Computed values

With GGA-PBEsol, we obtain for Hf2GaN (Cm, No. 8) an average volume per atom of 15 Å³ per atom. Calculations on trigonal AgC2N3 (P3121) (+2.25% shear strain between [0001] and [11-20]) with r²SCAN (remark: without LO-TO splitting) yield an ω_max(Γ) of 2391 1/cm. Calculations on Ba2IrZnN (P4/mmm, No. 123) (under uniaxial strain of -1% in the [110] direction) with N12 yield an average volume per atom of 25 Å³ per atom. Calculations on Y2CrN3 (C2/m, No. 12) with GGA-PBEsol yield an average volume per atom of 13 Å³ per atom. Calculations on BaSr3Co2Pd2N2 (Fmmm, No. 69) (+1% equibiaxial strain in (010)) with r²SCAN yield a lattice parameter a of 7.045 Å, a unit-cell edge length b of 10.74 Å, a lattice parameter c of 11.18 Å, a calculated density of 5.958 g/cm^3, a nearest-neighbor distance averaged over all atoms of 2.444 Å and a shortest Ba–neighbor distance in the first coordination shell of 2.852 Å. Calculations on Tl2SnPbS3 (Cm, No. 8) with mBEEF yield a hole conductivity effective mass (directional harmonic mean) of 0.242 m₀. When unstrained BeO (P42/mnm) is measured, the volume is 6.97 Å³/atom (diffraction). Calculations on beta-beryllia (under uniaxial strain of -1% in the [110] direction) with PET-MAD-S 1.6 (machine-learned potential) yield an average volume per atom of 7 Å³ per atom. Calculations on Ag3Te2 (P4mm, No. 99) with HSE yield a lowest zone-centre optic mode frequency (negative when imaginary) of 47.66 1/cm. With r²SCAN, we obtain for IrPS (P2_13, No. 198) (under uniaxial strain of +2.4% in the [001] direction) a lowest zone-centre optic mode frequency (negative when imaginary) of 135.1 1/cm. Calculations on BaCd3Se4 (P6_3/mmc, No. 194) (in the BaCa3Se4 lattice) with HSE yield a calculated minimum vertical band gap of 1.217 eV. Calculations on Co4N (Pm-3m) with HSE yield a net spin moment of 1.4 μ_B/atom. Calculations on Mg3HgS3Se (Cm, No. 8) with r²SCAN yield a hole conductivity effective mass (directional harmonic mean) of 0.727 m₀. With SevenNet-l3i5 (machine-learned potential), we obtain for Zn2SnPbSb4 (I-4, No. 82) a G_VRH of 9.34 GPa, a Hill-averaged Young's modulus of 26.00 GPa, a largest normal-mode wavenumber at the simulation cell's Brillouin-zone center of 176.0 1/cm, an excess enthalpy over a mechanical mixture of I-42d ZnSnSb2 and I-42d ZnPbSb2 of -14.27 meV atom⁻¹, a Hill-averaged Poisson ratio of 0.391 and a polycrystalline longitudinal elastic wave velocity vl of 2.991 km/s. In experiments on LaVO4 (P21/c) at ambient pressure, the volume is 13.90 Å³/atom (293 K, diffraction). With SevenNet-0 (machine-learned potential), we obtain for zircon-type lanthanum orthovanadate (under 1.5 GPa) an average volume per atom of 15 Å³ per atom. Calculations on Sn2GeSi5 (P3m1) with HSE (remark: doubtful) yield a calculated Eg of 0.2 eV. With PET-OMat-S (machine-learned potential), we obtain for Ba2SrCdS4 (Cmmm) a lowest zone-centre optic mode frequency (negative when imaginary) of -63.97 1/cm. With LAK, we obtain for MgCdTe2 (P-4m2, No. 115) (+2.4% equibiaxial strain in (001)) a strain energy Es of 4.526 meV atom⁻¹ and an average of the two in-plane principal stresses (tension taken as positive) of 0.882 GPa. With r²SCAN, we obtain for Mn2WCo3Pt3Ni3 (P-1, No. 2) a ΔEf of -0.2 eV per atom. Calculations on MnCo2Ga3 (P4/mmm, No. 123) (-3.6% equibiaxial strain in (110)) with GGA-PBEsol yield an electronic DOS in a window of about ±0.2 eV centered on the Fermi energy of 0.459 states/eV per atom, a spin polarization ratio near the Fermi energy of -3.13 %, a maximum site-projected spin moment of 2.132 μB, a strain energy Es of 32.07 meV atom⁻¹ and an average of the two in-plane principal stresses (tension taken as positive) of -12.95 GPa. Calculations on Ag2AlBS4 (I-4) (-0.75% biaxial strain in the (001) plane) with HSE yield a calculated Eg of 3.3 eV. Calculations on Y4NiCu3 (P4/mmm) with GGA-PBEsol (remark: without LO-TO splitting) yield an ω_max(Γ) of 179 1/cm. Calculations on Zn2GaAl (C2/m, No. 12) with GGA-PBEsol (remark: without LO-TO splitting) yield an ω_max(Γ) of 269 1/cm. With PET-OMat-S (machine-learned potential), we obtain for Sr2AlFeO6 (Fm-3m) (remark: not the ground state; doubtful: the cell and its end members may not have kept one structure) an excess enthalpy over a mechanical mixture of Pm-3m SrFeO3 and Pm-3m SrAlO3 of 29.06 meV atom⁻¹. Calculations on CaAc2O4 (I4/mmm, No. 139) with MACE-MPA-0 (machine-learned potential) yield a lowest zone-centre optic mode frequency (negative when imaginary) of -127.0 1/cm. Calculations on Hg3ZnSe3Te (Pm, No. 6) with HSE yield a ΔEf of -0.4 eV per atom. Calculations on CsK3AuCl3 (Pm-3m, No. 221) with r²SCAN yield a largest normal-mode wavenumber at the simulation cell's Brillouin-zone center of 161.4 1/cm and an excess enthalpy over a mechanical mixture of Pm-3m K4AuCl3 and Pm-3m Cs4AuCl3 of 30.74 meV atom⁻¹. Calculations on La10CuAu (I4/mmm, No. 139) with PET-OMat-S (machine-learned potential) yield a ΔEf of -0.1 eV per atom. With r²SCAN, we obtain for wurtzite-stannite MgCu2SiSe4 (under uniaxial strain of -1.2% in the [010] direction) (remark: without LO-TO splitting) an ω_max(Γ) of 419 1/cm. Calculations on lead diselenide (I4/mcm, No. 140) (under uniaxial strain of +1.5% in the [100] direction) with GGA-PBEsol yield a calculated Eg of 0.0 eV. Calculations on Ag8In (I4/mmm) with PET-OMat-S (machine-learned potential) yield a G_VRH of 21.33 GPa, a Hill-averaged Young's modulus of 59.08 GPa, a C11 of 122.8 GPa, a C12 of 55.99 GPa, a C13 of 78.51 GPa and a C33 of 100.4 GPa. With GGA-PBEsol, we obtain for InAl2BAs4 (Amm2, No. 38) a lowest zone-centre optic mode frequency (negative when imaginary) of 35.01 1/cm. Calculations on Ti4NbCo (P4/mmm, No. 123) (strained +4.5% in shear between [001] and [100]) with GGA-PBEsol yield a lowest zone-centre optic mode frequency (negative when imaginary) of 84.53 1/cm.